First-principles data

Calculations on Cd2Zn3S3Se2 [R3m] with Stillinger-Weber (force field) (remark: without LO-TO splitting) yield a highest zone-center phonon of 445 cm-1.
With SevenNet-l3i5 (machine-learned potential), we obtain for rhombohedral Sb [No. 166] (under an applied pressure of 1.5 GPa) (remark: without LO-TO splitting) a highest zone-center phonon of 144 cm-1. As measured, Sb (R-3m) at ambient pressure has a highest zone-centre phonon of 150.8 cm⁻¹ (single crystal, 290 K, femtosecond pump-probe reflectivity).
With BLYP, we obtain for orthorhombic ScLiSTe [No. 25] (remark: without LO-TO splitting) a highest zone-center phonon of 363 cm-1.
Calculations on a freestanding sheet of gallium telluride GaTe (uniaxial ΔL/L0 = +3% along the in-plane direction orthogonal to a shortest lattice vector) with PET-MAD-S 1.6+D3(BJ) (machine-learned potential) (remark: without LO-TO splitting) yield a highest zone-center phonon of 289 cm-1.
With MACE-MPA-0 (machine-learned potential), we obtain for monoclinic ordered Mg0.4Zn0.6O [No. 8] (remark: without LO-TO splitting) a highest zone-center phonon of 548 cm-1.
Calculations on cubic Ni2AgSn intermetallic [No. 225] with MACE-MPA-0 (machine-learned potential) (remark: without LO-TO splitting) yield a highest zone-center phonon of 166 cm-1.
Calculations on LiPd [P-6m2] (+3% biaxial strain in the (10-10) plane) with GGA-PBEsol (remark: without LO-TO splitting) yield a highest zone-center phonon of 370 cm-1.
Calculations on cubic FeSiAs [No. 216] with GGA-PBE (remark: without LO-TO splitting) yield a highest zone-center phonon of 258 cm-1.
Calculations on tetragonal rhenium germanide ReGe2 [No. 139] with optB86b-vdW (remark: without LO-TO splitting) yield a highest zone-center phonon of 254 cm-1.
With SevenNet-l3i5 (machine-learned potential), we obtain for B2 AlIr [Pm-3m] (on the lattice of AlCu) (remark: without LO-TO splitting) a highest zone-center phonon of 289 cm-1.
With PET-MAD-S 1.6 (machine-learned potential), we obtain for cubic scandium gallium carbide Sc3GaC [No. 221] (remark: without LO-TO splitting) a highest zone-center phonon of 510 cm-1.
With GGA-PBE, we obtain for trigonal BaSi2 [P-3m1] (+4.5% shear strain between [11-20] and [0001]) (remark: without LO-TO splitting) a highest zone-center phonon of 398 cm-1. Measurements on BaSi2 (orthorhombic, Pnma) find a highest zone-centre phonon of 486 cm⁻¹ (film, Raman microscopy).
With r²SCAN, we obtain for orthorhombic CuScOTe [No. 25] (remark: without LO-TO splitting) a highest zone-center phonon of 414 cm-1.
Calculations on pyrite-type MgTe2 [No. 205] (+3% (111) biaxial strain, out-of-plane dimension fixed) with GGA-PBEsol (remark: without LO-TO splitting) yield a highest zone-center phonon of 205 cm-1.
With r²SCAN, we obtain for rhombohedral ordered In0.5Al0.5P0.5Sb0.5 [No. 160] (remark: without LO-TO splitting) a highest zone-center phonon of 415 cm-1.
Calculations on orthorhombic sodium platinum oxide Na2PtO2 [No. 71] ((001) biaxial strain, ε = -1.2%) with LDA (remark: without LO-TO splitting) yield a highest zone-center phonon of 572 cm-1.
With PET-MAD-S 1.6 (machine-learned potential), we obtain for monoclinic magnesium cadmium calcium sulfide Mg2CdCaS4 [No. 8] (remark: without LO-TO splitting) a highest zone-center phonon of 339 cm-1.
Calculations on orthorhombic ordered Si0.5Ge0.5 [No. 25] (+2.4% (001) biaxial strain, out-of-plane dimension fixed) with Tersoff (force field) (remark: without LO-TO splitting) yield a highest zone-center phonon of 470 cm-1. In experiments on Si0.5Ge0.5 (diamond-type random alloy, Fd-3m), the highest zone-centre phonon is 490 cm⁻¹ (film, 300 K, Raman scattering).
With MACE-MPA-0 (machine-learned potential), we obtain for rhombohedral ordered Sc0.5In0.5N [No. 166] (remark: without LO-TO splitting) a highest zone-center phonon of 555 cm-1.
With GGA-PBEsol, we obtain for trigonal ordered Sn0.25Si0.75C [No. 156] (+3% (0001) biaxial strain, out-of-plane dimension fixed) (remark: without LO-TO splitting) a highest zone-center phonon of 854 cm-1.
Calculations on trigonal ordered ZnSe0.5Te0.5 [No. 156] (uniaxially strained by +3% along [0001]) with LDA (remark: without LO-TO splitting) yield a highest zone-center phonon of 208 cm-1.
With GGA-PBE, we obtain for CaSO4 [F-43m] (+0.5% uniaxial strain along [001]) (remark: doubtful: differences from other cells or methods may come from unequal k-meshes, smearings or other settings; without LO-TO splitting) a highest zone-center phonon of 1071 cm-1. In experiments on unstrained CaSO4 (Cmcm), the highest zone-centre phonon is 1160 cm⁻¹ (Raman).
With PBE+D4, we obtain for beta-InSe (remark: without LO-TO splitting) a highest zone-center phonon of 226 cm-1. Experiment gives it a highest zone-centre phonon of 226.7 cm⁻¹ (single crystal, Raman).
With MACE-MPA-0 (machine-learned potential), we obtain for rhombohedral Fe2CoNi2 intermetallic [No. 166] (remark: without LO-TO splitting) a highest zone-center phonon of 250 cm-1.
Calculations on hcp Ir (under an applied pressure of 5 GPa) with GGA-PBEsol (remark: without LO-TO splitting) yield a highest zone-center phonon of 221 cm-1.
Calculations on a freestanding sheet of GaSbSe2Te (+1.5% in-plane biaxial strain) with PET-MAD-S 1.6 (machine-learned potential) (remark: without LO-TO splitting) yield a highest zone-center phonon of 211 cm-1.
Calculations on hexagonal ordered Sn0.25Ge0.75 [No. 186] ((0001) biaxial strain, ε = -0.5%) with GFN1-xTB (tight binding) (remark: without LO-TO splitting) yield a highest zone-center phonon of 246 cm-1.
Calculations on Sc2ZrSiO7 [Cmc21] with rigid-ion Morse (force field) (remark: without LO-TO splitting) yield a highest zone-center phonon of 1084 cm-1.
With GFN1-xTB (tight binding), we obtain for orthorhombic tin silicide SnSi5 [No. 44] (remark: without LO-TO splitting) a highest zone-center phonon of 478 cm-1.
Calculations on B1 VC ((001) biaxial strain, ε = -2%) with r²SCAN (remark: without LO-TO splitting) yield a highest zone-center phonon of 603 cm-1.
With MACE-MPA-0+D3(BJ) (machine-learned potential), we obtain for trigonal Cs3Sb2Br9 [P-3m1] (-1% uniaxial strain along [1-100]) (remark: without LO-TO splitting) a highest zone-center phonon of 214 cm-1. Experiment gives unstrained Cs3Sb2Br9 (trigonal layered halide perovskite, P-3m1) a highest zone-centre phonon of 210.9 cm⁻¹ (powder, Raman scattering).
With PBE+D3, we obtain for tetragonal AlGa2As2P [No. 119] (remark: without LO-TO splitting) a highest zone-center phonon of 387 cm-1.